1. RbS₂Y [R-3m, rhombohedral]: LDA (remark: without LO-TO splitting) highest zone-center phonon 276 cm⁻¹
2. Ca2PI [R-3m], -1.6% biaxial strain in the (11-20) plane: PBEsol (remark: without LO-TO splitting) highest zone-center phonon 269 cm⁻¹
3. BV2 [P-3m1]: PBE (remark: without LO-TO splitting) highest zone-center phonon 649 cm⁻¹
4. NbW₂ [P-3m1, trigonal]: PBEsol (remark: without LO-TO splitting) highest zone-center phonon 240 cm⁻¹
5. aluminum arsenide (AlAs), +1.5% isotropic strain within the (110) plane: GFN1-xTB (tight binding) (remark: without LO-TO splitting) highest zone-center phonon 329 cm⁻¹; vs observed: unstrained AlAs (zinc blende, F-43m): highest zone-centre phonon = 363 cm⁻¹ (Raman)
6. RhRu₃ [P-6m2, hexagonal]: PBEsol (remark: without LO-TO splitting) highest zone-center phonon 269 cm⁻¹
7. AgCuAl2 [P-6m2]: vdW-DF-C09 (remark: without LO-TO splitting) highest zone-center phonon 297 cm⁻¹
8. Al₂CuTi [P3m1, trigonal]: PET-MAD-S 1.6 (machine-learned potential) (remark: without LO-TO splitting) highest zone-center phonon 348 cm⁻¹